{"formula": "tetragonal P1 Pb4", "sg": "I4/mmm", "xc": "PET-MAD-S 1.6 (machine-learned potential)", "Hill shear modulus [GPa]": 8.41, "Hill-averaged Young's modulus [GPa]": 23.06, "elastic constant C11 [GPa]": 60.40, "elastic constant C12 [GPa]": 22.16, "elastic constant C13 [GPa]": 19.66, "elastic constant C33 [GPa]": 33.94}
{"formula": "B2 ScAg", "sg": "Pm-3m", "experimental value": "volume 19.86 Å³/atom (diffraction)", "xc": "optB88-vdW", "average volume per atom [Å^3/atom]": 20}
{"formula": "hexagonal Cu1 Ga2 N4 Si1", "sg": "P6̄m2", "xc": "DFT-PBEsol", "lattice parameter a [Å]": 3.189, "c lattice constant [Å]": 9.351, "density [g/cm^3]": 5.787, "mean nearest-neighbor separation [Å]": 1.889, "distance from nitrogen to the closest atom in its first coordination shell [Å]": 1.841, "d_max from N to its first coordination shell [Å]": 1.959}
{"formula": "HfTiN2", "sg": "P4/mmm", "xc": "DFT-PBEsol", "elastic constant C13 [GPa]": 118.7, "elastic constant C33 [GPa]": 630.8, "elastic constant C44 [GPa]": 141.0, "Hill-averaged Poisson ratio": 0.240, "speed of sound (longitudinal, polycrystalline) [km/s]": 7.216, "transverse elastic wave velocity in the polycrystal [km/s]": 4.221}
{"formula": "monoclinic Ge1 O7 Sc2 Si1", "sg": "C2/m", "case": "C2/m order with 100% unlike pairs", "xc": "DFT-PBEsol", "density [g/cm^3]": 3.820, "mean nearest-neighbor separation [Å]": 1.757, "lattice parameter a [Å]": 10.39, "lattice parameter b [Å]": 8.622, "c lattice constant [Å]": 6.486, "β (conventional cell) [deg]": 115.1}
{"formula": "tetragonal Ni1 Si2 Ti1", "sg": "P4/mmm", "case": "+1.5% biaxial strain in the (001) plane", "xc": "DFT (LDA)", "DOS near EF (about ±0.2 eV) [states/eV per atom]": 0.467, "strain energy Es [meV per atom]": 4.911, "mean biaxial stress (tension positive) [GPa]": 4.160}
{"formula": "trigonal Cd1 Mg1 S4 Zn2", "sg": "P3m1", "case": "-1.5% uniaxial strain along [11-20]", "xc": "DFT-PBE", "direction-averaged hole mass mh (harmonic mean) [m₀]": 0.536, "strain energy Es [meV per atom]": 1.161, "uniaxial stress (tension positive) [GPa]": -1.009}
{"formula": "rhombohedral ordered Si₂.₅Sn₀.₅C₂", "sg": "R3m", "case": "at 10 GPa", "xc": "DFT-PBEsol", "lattice parameter a [Å]": 3.176, "c lattice constant [Å]": 43.23, "density [g/cm^3]": 4.052, "mean nearest-neighbor separation [Å]": 1.873, "distance from tin to the closest atom in its first coordination shell [Å]": 2.076, "d_max from Sn to its first coordination shell [Å]": 2.076}
{"formula": "trigonal As6 Ga5 In1", "sg": "P3m1", "xc": "DFT-r2SCAN", "lattice parameter a [Å]": 4.060, "c lattice constant [Å]": 19.92, "density [g/cm^3]": 5.331, "mean nearest-neighbor separation [Å]": 2.463}
{"formula": "As1 Ga1", "case": "-1.5% biaxial strain in the (001) plane", "experimental value": "unstrained As1 Ga1 (zincblende, F-43m): band gap 1.42 eV (297 K, earlier measurement quoted from literature)", "xc": "rSCAN", "calculated direct gap Eg,dir [eV]": 0.994}
{"formula": "tetragonal Cd2 Pt1 Zn1", "sg": "P4/mmm", "case": "-1% uniaxial strain along [001]", "xc": "DFT-PBEsol", "remark": "doubtful", "average transverse strain [%]": 0.607}
{"formula": "orthorhombic Al1 Ga1 N1 P1", "sg": "Pmm2", "case": "+1% biaxial strain in the (001) plane", "xc": "WC", "remark": "doubtful", "DOS near EF (about ±0.2 eV) [states/eV per atom]": 0.030}
{"formula": "Cu2Ag5In3", "sg": "Pm", "case": "-1.5% biaxial strain in the (001) plane", "xc": "DFT (LDA)", "DOS near EF (about ±0.2 eV) [states/eV per atom]": 0.331}
{"formula": "ordered GaTe₀.₅Se₀.₅", "case": "nanosheet", "xc": "DFT-PBE", "remark": "doubtful", "CBM depth below vacuum [eV]": 4.3}
{"formula": "2H-SiC", "sg": "P63mc", "case": "-0.5% uniaxial strain along [11-20]", "experimental value": "unstrained SiC (2H, P63mc): band gap 3.2 eV", "xc": "DFT (LDA)", "calculated energy gap [eV]": 2.1}
{"formula": "cubic ordered Zr₀.₂₅Ti₀.₇₅N", "sg": "Pm3̄m", "xc": "DFT-PBEsol", "DOS near EF (about ±0.2 eV) [states/eV per atom]": 0.411}
{"formula": "orthorhombic ordered Hf₀.₂₅Ti₀.₇₅O₂", "sg": "C222", "case": "+2.25% uniaxial strain along [100]", "xc": "DFT (LDA)", "remark": "doubtful", "direction-averaged hole mass mh (harmonic mean) [m₀]": 2.054}
{"formula": "Se1 Sn1", "case": "nanosheet", "xc": "HSE06@PBE", "calculated direct gap Eg,dir [eV]": 1.118}
{"formula": "LiAg2Al", "sg": "Fm-3m", "xc": "LAK", "DOS near EF (about ±0.2 eV) [states/eV per atom]": 0.273, "average Fermi velocity [10⁵ m/s]": 12.48}
{"formula": "rhombohedral ordered HgSe₀.₂₅Te₀.₇₅", "sg": "R3m", "case": "+0.5% uniaxial strain along [0001]", "xc": "MACE-MPA-0+D3(BJ) (machine-learned potential)", "average volume per atom [Å^3/atom]": 34}
{"formula": "monoclinic Ir2 Li1 Na1 O4", "sg": "P2/m", "xc": "MACE-MPA-0 (machine-learned potential)", "lowest zone-center optical phonon frequency (negative if imaginary) [cm^-1]": 72.22}
{"formula": "wurtzite AlSb", "sg": "P6₃mc", "case": "+2.4% biaxial strain in the (11-20) plane", "experimental value": "unstrained AlSb (F-43m): band gap 1.6 eV", "xc": "HSE06@PBE", "calculated energy gap [eV]": 1.4}
{"formula": "orthorhombic Ca1 O6 Pb1 Ti2", "sg": "Pmm2", "xc": "PBE0", "calculated energy gap [eV]": 4.7}
{"formula": "rhombohedral ordered CdSe₀.₂₅Te₀.₇₅", "sg": "R3m", "xc": "DFT-PBEsol", "CBM effective mass [m₀]": 0.04}
{"formula": "YSc2InN4", "sg": "Pmmm", "xc": "MACE-MPA-0 (machine-learned potential)", "Hill shear modulus [GPa]": 121.0, "Hill-averaged Young's modulus [GPa]": 296.3}
{"formula": "rhombohedral N8 Pb1 Si5", "sg": "R3̄m", "case": "-0.75% biaxial strain in the (0001) plane", "xc": "DFT-PBE", "strain energy Es [meV per atom]": 2.376, "mean biaxial stress (tension positive) [GPa]": -4.668}
{"formula": "monoclinic As1 Hg1 In1 S3", "sg": "Cc", "xc": "DFT-PBE", "enthalpy of formation [eV/atom]": -0.1}
{"formula": "rhombohedral ordered Sn₀.₅Ge₀.₅Te", "sg": "R3̄m", "case": "+3.6% biaxial strain in the (0001) plane", "xc": "DFT-PBEsol", "lowest zone-center optical phonon frequency (negative if imaginary) [cm^-1]": -72.41}
{"formula": "orthorhombic La2 O7 Sc1 Ta1", "sg": "Cmmm", "xc": "revTPSS", "calculated energy gap [eV]": 2.9}
{"formula": "orthorhombic Ge1 O6 Si2", "sg": "C222", "case": "at 3 GPa", "xc": "DFT (LDA)", "remark": "doubtful", "direction-averaged hole mass mh (harmonic mean) [m₀]": 2.486}
{"formula": "NbTiCN", "sg": "P3m1", "xc": "DFT-PBEsol", "enthalpy of formation [eV/atom]": -0.9}
{"formula": "Y2CuS4", "sg": "I4/mmm", "xc": "DFT-PBEsol", "density [g/cm^3]": 4.514, "mean nearest-neighbor separation [Å]": 2.444, "lattice parameter a [Å]": 4.323, "c lattice constant [Å]": 14.55, "mean bond length between the Y site and its 9 nearest neighbours [Å]": 2.984}